Benchmark for DyCuGe (P63mc)

Lattice constant c. Calculations give 7.284 Å with r2SCANh, 7.102 Å with vdW-DF-cx, 6.985 Å with LDA, 7.086 Å with PBEsol, 7.233 Å with HSE06, 7.305 Å with r2SCAN, 7.056 Å with PBE+D3, 7.173 Å with rev-vdW-DF2, 7.194 Å with SCAN, 7.279 Å with PBE, 7.527 Å with BLYP, 7.199 Å with PBE0, 7.256 Å with r2SCAN0 and 7.387 Å with revPBE. Measurements give 7.179 Å (polycrystal, 300 K, powder XRD).

Lattice constant a. Calculations give 4.209 Å with PBEsol, 4.207 Å with r2SCAN+D4, 4.361 Å with vdW-DF2, 4.216 Å with r2SCANh, 4.212 Å with revTPSS, 4.289 Å with RPBE, 4.218 Å with HSEsol, 4.259 Å with PBE, 4.166 Å with LDA, 4.279 Å with revPBE, 4.211 Å with r2SCAN, 4.254 Å with HSE06, 4.225 Å with r2SCAN0 and 4.256 Å with PBE0. In the lab it is 4.231 Å (polycrystal, 300 K, powder XRD).